Simulation summary

1. LiZnN in F-43m, (110) surface, 6.9 Å film: PBE+D3(BJ) electron affinity 2.3 eV
2. tetragonal Zr2N in No. 136: PBEsol lattice constant a 5.371 Å, lattice constant c 3.276 Å, density 6.905 g/cm³, mean distance to the nearest neighbour 2.250 Å, shortest distance between two atoms 2.250 Å
3. tetragonal HfTi2CN2 in No. 139, selenium dopant on a carbon site, substituted fraction x = 1/5: r2SCAN+rVV10 (remark: doubtful: it includes the strain energy of another functional's geometry) substitution energy 3.7 eV
4. copper(II) selenide, (110)-cut slab, approximately 8 Å thick: r2SCAN work function 5.7 eV
5. Al3BP4, atomically thin sheet: PBEsol (remark: doubtful: the cell and its end members may not have kept one structure) energy of mixing from BP and AlP as such sheets 133.4 meV/atom
6. tetragonal HfCo2Si2 in No. 139: PBE volume 13 Å³/atom
7. (110)-oriented cubic boron arsenide surface in No. 216, 21.9 Å thick film: HSE06@PBE calculated band gap 1.0 eV [experimental value: BAs (cubic, F-43m): band gap = 2.1 eV (single crystal, (110) face, approximate, interior of cleaved surface, p-type, possible tip-induced band bending, scanning tunnelling spectroscopy)]
8. cubic CoMnTi2 in No. 225, tungsten dopant on a titanium site, substituted fraction x = 1/16: PBE density of states within about 0.4 eV of the Fermi level 0.601 states/eV per atom, spin polarisation near the Fermi level 19.68 %, largest spin moment on one atom 0.390 μB
9. (10-10)-oriented anti-NiAs-type niobium nitride surface, 7.7 Å thick film: rev-vdW-DF2 work function 3.9 eV [experimental value: NbN (phase not stated): work function = 3.92 eV]
10. (11-20)-oriented rhombohedral PtKCsCl3Br3 surface in No. 160, 3.7 Å thick film: HSEsol electron affinity 4.2 eV
11. TiMoCo in Ima2, (010) surface, 5.8 Å film: PBEsol work function 3.7 eV
12. half-Heusler ScAuSn in F-43m: r2SCAN lattice constant a 6.464 Å [experimental value: a = 6.419 Å (X-ray diffraction)]
13. tetragonal CdTeMoO6 in No. 113: rev-vdW-DF2 electron effective mass 1.56 m_e
14. (010)-oriented orthorhombic SnAgAu2 surface in No. 63, 10.2 Å thick film: r2SCAN (remark: doubtful) density of states within about 0.2 eV of the Fermi level 0.360 states/eV per atom
15. monoclinic Al2Ga3BAsSb5 in No. 8: LDA mean distance from Al to its 4 nearest neighbours 2.589 Å, mean distance from B to its 4 nearest neighbours 2.351 Å
16. (11-20)-oriented hexagonal silicon carbide surface in No. 187, 6.2 Å thick film: vdW-DF ionization potential 5.2 eV [experimental value: SiC (phase not stated): ionisation energy = 6.46 eV (p-type; sum of electron affinity and band gap)]